First-principles data

## Mn2AlPN4 (space group I-4)
HSE06 hybrid DFT results
computed smallest direct gap: 3.78 eV

## SrPa₂O₆ (space group P-3m1)
HSE06 hybrid DFT results
computed smallest direct gap: 5.17 eV
theoretical density: 8.59 g/cm³
E_hull (compound itself excluded from the hull): 17 meV/atom

## cristobalite-type boron phosphate
HSE06 hybrid DFT results
computed smallest direct gap: 9.77 eV

## GeWO₅ (space group I-4)
r2SCAN meta-GGA results
computed smallest direct gap: 2.71 eV

## ZrTiO4 (space group I41/a)
HSE06 hybrid DFT results
computed smallest direct gap: 5.03 eV
measured: ZrTiO4 (alloy, Pbcn): band gap = 3.65 eV (diffuse reflectance at room temperature)

## ReOsGaAl₂Si (space group C2)
HSEsol results
computed smallest direct gap: 1.66 eV
computed electronic band gap Eg with SOC included: 1.22 eV
theoretical density: 10.93 g/cm³
E_hull (compound itself excluded from the hull): 68 meV/atom

## Ca₃Al₂TiSn₂O₁₂ (space group I4₁/acd)
HSE06 hybrid DFT results
computed smallest direct gap: 5.50 eV

## Al₂SiSeS₄ (space group Imm2)
r2SCAN meta-GGA results
computed smallest direct gap: 2.43 eV

## V₂Mo₂O₁₁ (space group P1)
r²SCAN+U results
computed smallest direct gap: 1.90 eV

## TmOCl (space group R-3m)
HSE06 hybrid DFT results
remark: 4f levels left out
computed smallest direct gap: 6.47 eV

## KBeHCl₂ (space group Pnma)
HSE06 hybrid DFT results
computed smallest direct gap: 6.71 eV

## BeSnN₂ (space group Pna2₁)
HSE06 hybrid DFT results
computed smallest direct gap: 2.56 eV

## CuBe2GaS4 (space group I-4)
HSE06 hybrid DFT results
computed smallest direct gap: 3.36 eV
computed electronic band gap Eg with SOC included: 3.35 eV
theoretical density: 3.54 g/cm³
E_hull (compound itself excluded from the hull): 19 meV/atom

## chalcopyrite manganese germanium diphosphide
HSE06 hybrid DFT results
computed smallest direct gap: 2.35 eV

## LiAgSc₂S₄ (space group Imma)
HSE06 hybrid DFT results
computed smallest direct gap: 2.57 eV

## Mg₃Al₄N₆ (space group P-3m1)
r2SCAN meta-GGA results
computed smallest direct gap: 0.82 eV